Rb1 Se4 Tl1 Y2 (space group P-6m2), +2% equibiaxial strain in (11-20) by r²SCANh -> computed band gap E_g 2.72 eV
manganese monogermanide (space group P6/mmm) by DFT-PBEsol -> bulk modulus 140 GPa [lab value: MnGe (cubic B20, P213): bulk modulus 106 GPa (powder, neutron diffraction under pressure)]